In experiments on SiO2 (P42/mnm), the optical gap is 8.75 eV (single crystal, 290 K, optical absorption threshold). HSE06@PBE gives α-cristobalite SiO2 [#92] a computed minimum direct band gap of 7.527 eV. vdW-DF3-opt2 gives Ba2CaSeO6 [Fm-3m] a computed minimum direct band gap of 2.162 eV. HSE12 predicts that Ge4SeTe3 [#8] (-3.6% biaxial strain parallel to (001)) has a computed minimum direct band gap of 1.081 eV. GW (G0W0@r²SCAN) gives Cs3VTe4 [#217] a computed minimum direct band gap of 2.553 eV. HSE06 predicts that Ga4BAs2Sb3 [#44] has a computed minimum direct band gap of 0.916 eV. HISS predicts that C8H16N2O8S2 [#2] (-1% [001] uniaxial strain) has a computed minimum direct band gap of 5.464 eV. In the lab, NaTaO3 (perovskite, Pnma) shows a band gap of 4.0 eV (approximate). LDA predicts that NaTaO3 [#65] has a computed minimum direct band gap of 2.873 eV. LDA gives C6H12N2O4 [#2] (P = 2 GPa) a computed minimum direct band gap of 3.133 eV. HSE06 gives BSb [#136] a computed minimum direct band gap of 1.338 eV. HSE06 predicts that Ba2ZnSeO6 [#225] (-1.2% [001] uniaxial strain) has a computed minimum direct band gap of 1.426 eV, a strain energy per atom of 0.413 meV/atom and a uniaxial normal stress (compression negative) of -0.831 GPa. HISS gives CH7P7O4 [#7] (+1% biaxial strain parallel to (100)) a computed minimum direct band gap of 2.582 eV and a harmonic mean of the directional hole effective masses of 1.617 mₑ. GW (G0W0@HSE06) gives Ge3SbO4F3 [#1] (fixed Ge3PO4F3 cell) a computed minimum direct band gap of 4.983 eV. evGW0@r²SCAN predicts that β-acetonitrile (C2H3N) has a computed minimum direct band gap of 11.46 eV. As measured, SnS (orthorhombic layered Pmcn, Pnma) has a smallest direct gap of 1.29 eV (300 K, polarised photoluminescence). r²SCAN0+SOC predicts that TlI-type SnS has a computed minimum direct band gap of 1.856 eV. r²SCAN+D3(BJ) predicts that MgIn2S4 [#186] (+0.5% [1-100] uniaxial strain) has a computed minimum direct band gap of 0.993 eV. r2SCAN gives LiBaAgHfS4 [P-42c] a computed minimum direct band gap of 2.140 eV.